Compound, Space group, Case, Theory, Remark, Result, lab value
K2CdSiTe4, I-42m, -, HSE06 hybrid DFT, -, calculated band-gap energy 1.91 eV, -
Ba3ZrTi2O9, Amm2, under biaxial strain of +0.5% in the (001) plane, PET-OMat-S+D3(BJ) (machine-learned potential), -, strain energy per atom 0.690 meV atom⁻¹; avg. in-plane stress (+ = tension) 1.594 GPa, -
MnFe3N4, P-43m, -, DFT (PBEsol), -, mean density of states in a window of roughly ±0.2 eV centred on EF 0.956 states/eV per atom; spin polarization near EF -7.80 %; maximum spin magnetic moment on a single atom 0.282 Bohr magnetons, -
Ge4Si7C, P3m1, on the lattice of Sn4Si7C, HSE06 hybrid DFT, -, calculated band-gap energy 0.00 eV, -
K7Au5Sb4O16, P2, -, SevenNet-0 (machine-learned potential), -, cell volume per atom 16.9 Å3/atom, -
ordered VMn2Ge0.5Si0.5, P4/mmm, -, BEEF-vdW, -, formation enthalpy -0.28 eV per atom, -
Sr3TiSiO7, I4mm, -, DFT (PBEsol), -, calculated band-gap energy 1.68 eV, -
NiAs-type titanium(II) telluride, -, under 4.5 GPa, N12, -, cell volume per atom 18.9 Å3/atom, TiTe (P63/mmc) at ambient pressure: volume = 20.34 Å³/atom (diffraction)
Rb4HfSe4, I-42m, -, DFT (PBEsol), -, cell volume per atom 48.6 Å3/atom, -
Mg2Be3SSe4, R3m, -, DFT (PBEsol), -, me* 0.38 m₀, -
21R-carborundum, R3m, -, DFT (PBEsol), doubtful: the result may have an error that comes from the set-up or the analysis, harmonic mean of the directional hole effective masses 0.620 m₀, "SiC (α, hexagonal, P63mc): hole mass = 1 m_e"
Ag2HgGeSe4, Pmn21, under biaxial strain of +1% in the (001) plane, HSE06 hybrid DFT, -, calculated band-gap energy 0.57 eV, -
ScAlSi2, P-3m1, at the lattice parameters of LaAlSi2, r2SCAN meta-GGA, doubtful, mean density of states in a window of roughly ±0.2 eV centred on EF 0.315 states/eV per atom, -
KBaHgBi, F-43m, -, DFT (PBEsol), without LO-TO splitting, highest phonon wavenumber at q = 0 (without LO–TO splitting) 119 cm⁻¹, -
θ-Al2O3, C2/m, +1.12% shear strain between [100] and [010], PET-OMAD-S (machine-learned potential), -, strain energy per atom 0.443 meV atom⁻¹; τ 1.334 GPa, -
Ca2Ge3O8, C2/m, -, rigid-ion Morse (force field), -, K0 149 GPa, -